{"compound": "Nb2C", "space_group": "P-3m1", "method": "SevenNet-l3i5 (machine-learned potential)", "Hill shear modulus [GPa]": 77.13, "E_Hill [GPa]": 205.6, "stiffness matrix element C11 [GPa]": 309.5, "stiffness matrix element C12 [GPa]": 116.0, "stiffness matrix element C13 [GPa]": 154.0, "stiffness matrix element C33 [GPa]": 401.2}
{"compound": "orthorhombic In3AlP3As", "space_group": "Pmm2, orthorhombic", "method": "PET-MAD-S 1.6 (machine-learned potential)", "Hill shear modulus [GPa]": 32.33, "E_Hill [GPa]": 83.33, "νH": 0.289, "calculated Vickers hardness (empirical relation) [GPa]": 4.882, "polycrystalline longitudinal sound velocity [km s⁻¹]": 4.927, "transverse wave speed cT in a polycrystalline solid [km s⁻¹]": 2.685}
{"compound": "ScHgIn2", "space_group": "P4/mmm", "method": "MACE-MPA-0 (machine-learned potential)", "Hill shear modulus [GPa]": 24.44, "E_Hill [GPa]": 64.44, "stiffness matrix element C11 [GPa]": 82.43, "stiffness matrix element C12 [GPa]": 44.51, "stiffness matrix element C13 [GPa]": 48.07, "stiffness matrix element C33 [GPa]": 85.91}
{"compound": "rhombohedral CuInTe2", "space_group": "R3m, rhombohedral", "observed": "CuInTe2 (I-42d): longitudinal speed of sound 3.52 km/s (at room temperature, by ultrasonic pulse-echo, on a polycrystal), transverse speed of sound 1.853 km/s (polycrystal, 295 K, ultrasonic pulse-echo); CuInTe2 (chalcopyrite, I-42d): Young's modulus 64 GPa (ultrasound); CuInTe2 (I-42d): Poisson's ratio 0.313", "method": "PET-MAD-S 1.6 (machine-learned potential)", "Hill shear modulus [GPa]": 18.03, "E_Hill [GPa]": 47.76, "ΔE relative to I-42d [meV per atom]": 43.58, "νH": 0.324, "polycrystalline longitudinal sound velocity [km s⁻¹]": 3.408, "transverse wave speed cT in a polycrystalline solid [km s⁻¹]": 1.738}
{"compound": "cubic VS2", "space_group": "Pa-3, cubic", "method": "r2SCAN+D3(BJ)", "Hill shear modulus [GPa]": 68.51, "E_Hill [GPa]": 166.6, "maximum local spin moment [μB]": 2.504, "νH": 0.216, "polycrystalline longitudinal sound velocity [km s⁻¹]": 7.061, "transverse wave speed cT in a polycrystalline solid [km s⁻¹]": 4.250}
{"compound": "tetragonal WCr2PtN", "space_group": "P4/mmm, tetragonal", "method": "MACE-MPA-0 (machine-learned potential)", "Hill shear modulus [GPa]": 127.0, "E_Hill [GPa]": 326.0, "νH": 0.283, "polycrystalline longitudinal sound velocity [km s⁻¹]": 5.589, "transverse wave speed cT in a polycrystalline solid [km s⁻¹]": 3.075, "Debye temperature derived from elastic moduli [K]": 442.2}
{"compound": "cubic CaTiS3", "space_group": "Pm-3m, cubic", "method": "SevenNet-l3i5 (machine-learned potential)", "Hill shear modulus [GPa]": 26.12, "E_Hill [GPa]": 70.96, "stiffness matrix element C11 [GPa]": 141.3, "stiffness matrix element C12 [GPa]": 54.74, "stiffness matrix element C44 [GPa]": 18.40, "νH": 0.358}
{"compound": "rhombohedral Rb3TaSeTe3", "space_group": "R3m, rhombohedral", "method": "PET-OMat-S (machine-learned potential)", "Hill shear modulus [GPa]": 4.42, "E_Hill [GPa]": 11.67, "stiffness matrix element C11 [GPa]": 16.24, "stiffness matrix element C12 [GPa]": 6.73, "stiffness matrix element C13 [GPa]": 7.96, "stiffness matrix element C33 [GPa]": 20.02}
{"compound": "TiCo8", "space_group": "I4/mmm", "method": "MEAM (force field)", "Hill shear modulus [GPa]": 55.49, "E_Hill [GPa]": 152.0, "stiffness matrix element C11 [GPa]": 318.6, "stiffness matrix element C12 [GPa]": 101.6, "stiffness matrix element C13 [GPa]": 160.9, "stiffness matrix element C33 [GPa]": 261.5}
{"compound": "tetragonal In2GaBP4", "space_group": "I-42m, tetragonal", "system": "constrained to the In2GaBAs4 lattice", "method": "DFT (r2SCAN)", "Hill shear modulus [GPa]": 44.72, "E_Hill [GPa]": 103.1, "stiffness matrix element C11 [GPa]": 93.19, "stiffness matrix element C12 [GPa]": 23.13, "stiffness matrix element C13 [GPa]": 27.32}
{"compound": "orthorhombic Ru2PdNi3GeSi2", "space_group": "Ama2, orthorhombic", "method": "PET-OMat-S (machine-learned potential)", "Hill shear modulus [GPa]": 75.87, "E_Hill [GPa]": 202.8, "highest Γ-point phonon frequency of the simulation cell [cm-1]": 395.9, "relative energy taking the Amm2 atomic ordering with 67% unlike-species pairs as zero [meV per atom]": -2.210, "νH": 0.336, "polycrystalline longitudinal sound velocity [km s⁻¹]": 5.866}
{"compound": "monoclinic B6As5Sb", "space_group": "Cm, monoclinic", "method": "PET-OMAD-S (machine-learned potential)", "Hill shear modulus [GPa]": 96.72, "E_Hill [GPa]": 231.3, "νH": 0.196, "calculated Vickers hardness (empirical relation) [GPa]": 14.60, "polycrystalline longitudinal sound velocity [km s⁻¹]": 6.859, "transverse wave speed cT in a polycrystalline solid [km s⁻¹]": 4.220}
{"compound": "monoclinic PtGe4S2Te3", "space_group": "Cm, monoclinic", "method": "SevenNet-l3i5 (machine-learned potential)", "Hill shear modulus [GPa]": 10.33, "E_Hill [GPa]": 28.16, "νH": 0.364, "polycrystalline longitudinal sound velocity [km s⁻¹]": 2.767, "transverse wave speed cT in a polycrystalline solid [km s⁻¹]": 1.281, "Debye temperature derived from elastic moduli [K]": 147.7}
{"compound": "WMo2Ni", "space_group": "P4/mmm", "method": "MACE-MPA-0 (machine-learned potential)", "Hill shear modulus [GPa]": 63.67, "E_Hill [GPa]": 177.3, "stiffness matrix element C11 [GPa]": 322.1, "stiffness matrix element C12 [GPa]": 243.8, "stiffness matrix element C13 [GPa]": 253.7, "stiffness matrix element C33 [GPa]": 334.2}
{"compound": "monoclinic Al2In6P2Sb5As", "space_group": "Cm, monoclinic", "method": "PET-OMAD-S (machine-learned potential)", "Hill shear modulus [GPa]": 22.65, "E_Hill [GPa]": 58.94, "νH": 0.301, "calculated Vickers hardness (empirical relation) [GPa]": 3.420, "polycrystalline longitudinal sound velocity [km s⁻¹]": 3.920, "transverse wave speed cT in a polycrystalline solid [km s⁻¹]": 2.091}
{"compound": "monoclinic Ag5Ge", "space_group": "C2/m, monoclinic", "method": "PET-MAD-S 1.6 (machine-learned potential)", "Hill shear modulus [GPa]": 18.21, "E_Hill [GPa]": 51.03, "νH": 0.401, "polycrystalline longitudinal sound velocity [km s⁻¹]": 3.373, "transverse wave speed cT in a polycrystalline solid [km s⁻¹]": 1.369, "Debye temperature derived from elastic moduli [K]": 178.0}